First-principles data

[DFT-PBE] NbAsI (Cm, no. 8), [100] axis strained uniaxially by -3%: density of states within about 0.2 eV of the Fermi level = 0.592 states/eV per atom, energy relative to the unstrained cell = 2.744 meV/atom, uniaxial stress, positive in tension = 0.023 GPa
[DFT-PBEsol] ordered Zr₀.₇₅Hf₀.₂₅Se₂ (P4̄m2, no. 115): volume = 23.2 Å³ per atom
[DFT-PBEsol] Zn₆WTeN₈ (Pm, no. 6), [001] axis strained uniaxially by -1.2%: volume = 12.3 Å³ per atom
[PET-OMAD-S (machine-learned potential)] ordered W₀.₅Mo₀.₅Ru₃ (P6̄m2, no. 187), [11̄00] axis strained uniaxially by -1.5%: volume = 13.7 Å³ per atom
[rev-vdW-DF2] TaWSe₂Te₂ (P6̄m2, no. 187), 2 GPa: volume = 22.6 Å³ per atom
[DFT (r2SCAN)] Ta2Nb2CN3 (I4/mmm), +1.5% biaxial strain in the (001) plane: volume = 11.1 Å³ per atom
[DFT (r2SCAN)] Sn3Si2GeO12 (P2), at 2.5 GPa: calculated band gap = 2.74 eV
[DFT (LDA)] alpha-Ti (P63/mmc), +1.5% uniaxial strain along [1-100]: calculated band gap = 0.00 eV [observed: unstrained Ti (P63/mmc): band gap = 0 eV (a metal, no gap)]
[PET-OMAD-S (machine-learned potential)] CdTe (cadmium telluride), (001) biaxial strain, ε = +1.5% (remark: without LO-TO splitting): top optical phonon = 142 cm⁻¹ [observed: unstrained CdTe (F-43m): highest zone-centre phonon = 141 cm⁻¹ (Raman scattering)]
[PET-OMat-S (machine-learned potential)] Mn4SiGe3 (R3): elastic constant C44 = 82.65 GPa
[DFT-PBEsol] TiNbMoN₃ (P3m1, no. 156): energy of formation = -1.17 eV per atom
[DFT-PBEsol] ordered Zn₀.₅Cd₀.₅Se₀.₅Te₀.₅ (Pmm2, no. 25), [010] axis strained uniaxially by -2%: mean electron mass = 0.06 electron masses
[DFT-PBEsol] YSc₂GaN₄ (I4/mmm, no. 139), (100) biaxial strain, ε = -1%: calculated smallest direct gap = 0.374 eV
[PET-OMat-S (machine-learned potential)] ordered LiTa₀.₅Nb₀.₅S₃ (R3, no. 146), (0001) biaxial strain, ε = +1%: volume = 20.0 Å³ per atom
[DFT (LDA)] KMgSb (P4/nmm, no. 129), (001) biaxial strain, ε = -1% (remark: doubtful; without LO-TO splitting): top optical phonon = 307 cm⁻¹
[GFN1-xTB (tight binding)] Ti₂HfO₅ (Cm, no. 8), (001) biaxial strain, ε = -2.4% (remark: doubtful: it relaxed to a cell whose proportions differ from the given one's by over 8%): volume = 11.2 Å³ per atom
[DFT (LDA)] bcc cobalt: net moment = 1.63 μB per atom [observed: saturation moment per atom = 1.41 μB (bcc)]
[HSE06@PBE] YGaAl₂N₄ (P4̄2m, no. 111), [001] axis strained uniaxially by -1%: calculated band gap = 3.11 eV
[GFN1-xTB (tight binding)] ordered In₀.₅Ga₁.₅O₃ (Cm, no. 8), 1.5 GPa: volume = 12.3 Å³ per atom
[DFT (r2SCAN)] TiMo (Cmmm, no. 65): volume = 15.9 Å³ per atom
[DFT (LDA)] Si₄C₃Ge (R3m, no. 160): density of states within about 0.2 eV of the Fermi level = 0.251 states/eV per atom
[SevenNet-0 (machine-learned potential)] Pt₈In₂Te (P4/mmm, no. 123): volume = 17.6 Å³ per atom
[rev-vdW-DF2] NbWCN (Pmm2, no. 25), sheared by +1.5% between the [001] and [010] axes: density of states within about 0.2 eV of the Fermi level = 0.116 states/eV per atom
[DFT-PBE] KInTi2O6 (I-42m), at 4 GPa: lattice constant a = 5.400 Å, lattice constant c = 7.787 Å, density = 5.055 g/cm³, mean distance to the nearest neighbour = 2.057 Å